With Stillinger-Weber (force field), we obtain for Hg2SSeTeZn in P2_1 a K0 of 59 GPa.
Calculations on GeMgS3 in R-3 with DFT-PBEsol yield an elastic stiffness constant C13 of 44.49 GPa, an elastic stiffness constant C33 of 118.6 GPa, an elastic stiffness constant C44 of 29.25 GPa, a νH of 0.308, a polycrystalline longitudinal sound velocity of 5.974 km/s and an isotropic aggregate VS of 3.145 km/s.
Calculations on Mn4Mo in I4/m with DFT-PBEsol yield a K0 of 261 GPa.
Calculations on Co4Fe6NiPd in C2/m with SCAN+rVV10 yield a near-Fermi-level density of states (DOS, window half-width ≈ 0.4 eV) of 0.671 states/eV per atom, an electron spin polarization in an energy window around EF of -62.86 % and a maximum local spin moment of 3.005 μ_B.
With CHGNet 0.3.0+D3(BJ) (machine-learned potential), we obtain for ordered NbOI0.5Br1.5 in P1 (+1% uniaxial strain along [010]) an energy relative to the unstrained structure of 0.506 meV/atom and a uniaxial stress (tension positive) of 0.369 GPa.
Calculations on NbNi2TiZn2 in P-3m1 (at 10 GPa) with DFT (r2SCAN) yield a ΔV/V of -5.197 %.
With hybrid DFT (HSE06), we obtain for TiV2Ga3 in Cmmm (+2.4% uniaxial strain along [010], other dimensions held) a near-Fermi-level density of states (DOS, window half-width ≈ 0.2 eV) of 0.318 states/eV per atom, an energy relative to the unstrained structure of 5.402 meV/atom and a uniaxial stress (tension positive) of 4.986 GPa.
With DFT (LDA), we obtain for PdSn2 in Fm-3m a ΔEf of -0.43 eV/atom. Experiment gives PdSn2 (I41/acd) a formation enthalpy of -150 kJ/mol, or -0.518 eV per atom (at 300 K, by direct drop calorimetry).
With DFT (r2SCAN), we obtain for Sr2ZnSbBi in Pmmn (remark: without LO-TO splitting) a highest-frequency Γ mode without LO–TO splitting of 201 1/cm.
Calculations on GeSe in I4/m with rVV10 (remark: without LO-TO splitting) yield a highest-frequency Γ mode without LO–TO splitting of 229 1/cm. When GeSe (gamma, hexagonal layered, P63mc) is measured, the highest zone-centre phonon is 269 cm⁻¹ (Raman spectroscopy).
Calculations on WRhCu2 in P4/mmm with PET-MAD-S 1.6 (machine-learned potential) yield a lowest Γ-point phonon frequency excluding acoustic modes (imaginary reported as negative) of 113.0 1/cm.
With DFT-PBEsol, we obtain for ordered Ba0.5Ca0.5Mo2O4 in Amm2 (+2.4% uniaxial strain along [001]) (remark: without LO-TO splitting) a highest-frequency Γ mode without LO–TO splitting of 634 1/cm.
With hybrid DFT (HSE06), we obtain for As3In7N3Sb in Imm2 a calculated Eg of 0.00 eV.
Calculations on InMg2Rh4Ti in P4/mmm with DFT-PBEsol yield a lowest Γ-point phonon frequency excluding acoustic modes (imaginary reported as negative) of 118.1 1/cm, a ρab (phonon-limited, 300 K) of 7.447 μΩ-cm, an e-ph resistivity at room temperature (I ∥ c) of 6.278 μΩ-cm, an electron-phonon interaction constant lambda of 0.086 and an electronic mean free path at room temperature of 34.37 nm.
Calculations on Ni2SnIn in P4/mmm with SevenNet-l3i5 (machine-learned potential) yield a K0 of 103 GPa.
Calculations on Br6CaLi2Pb in R3 with DFT (LDA) yield a calculated min. direct gap of 3.645 eV.
With optB86b-vdW, we obtain for NbS4Sn in C2/m a near-Fermi-level density of states (DOS, window half-width ≈ 0.4 eV) of 0.360 states/eV per atom.
With SCAN, we obtain for Fe6Hf2Sn3Ti in Immm (remark: doubtful: it includes the strain energy of another functional's geometry) an energy relative to the composition-weighted average of TiFe2Sn and HfFe2Sn in their Fm-3m forms of 5.928 meV/atom.
Calculations on In3N7Sc3Y in R3m with DFT-PBEsol yield an elastic stiffness constant C13 of 99.98 GPa, an elastic stiffness constant C33 of 350.8 GPa, an elastic stiffness constant C44 of 85.84 GPa, a νH of 0.264, a polycrystalline longitudinal sound velocity of 7.172 km/s and an isotropic aggregate VS of 4.064 km/s.
Calculations on CsRb3H4Se4 in P1 with hybrid DFT (HSE06) yield a calculated Eg of 3.62 eV.
With DFT-PBEsol, we obtain for Ag2CdGeS3Se in Cm (remark: doubtful: the gap is so narrow that the bands may be inverted) a hole effective mass (harmonic mean over directions) of 0.154 mₑ.
Calculations on C2Ti2V in R-3m with MS1 yield a near-Fermi-level density of states (DOS, window half-width ≈ 0.2 eV) of 0.753 states/eV per atom.
Calculations on V8Pd in I4/mmm with DFT (LDA) yield a near-Fermi-level density of states (DOS, window half-width ≈ 0.2 eV) of 1.047 states/eV per atom.
With N12-SX, we obtain for HfO4Sn in Cmmm (at 3 GPa) a calculated Eg of 4.49 eV.